Computed values

formula & symmetry & system & measured & theory & volume [Å³/atom] \\
\hline
AlGa & Pnma & - & - & DFT (PBE) & 19 \\
CdSeTeZn & R3m & under uniaxial strain of +1.5% in the [1$\bar{1}$00] direction & - & PET-MAD-S 1.6 (machine-learned potential) & 29 \\
LiBiHfSnO6 & F-43m & at 9 GPa & - & DFT (PBEsol) & 13 \\
B$_8$CrFe & P2/m & - & - & MACE-MPA-0 (machine-learned potential) & 7 \\
O$_2$Si & C2/m & - & O2Si (P3121): volume 12.58 Å³/atom (diffraction) & DFT-LDA & 9 \\
CsCl-type LaMg & - & - & volume 31.29 Å³/atom (diffraction) & r2SCAN meta-GGA & 31 \\
O$_6$PtSr$_2$V & P4/mmm & - & - & DFT (PBE) & 12 \\
In$_2$SSe & P$\bar{6}$m2 & - & - & PET-OMAD-S+D3(BJ) (machine-learned potential) & 26 \\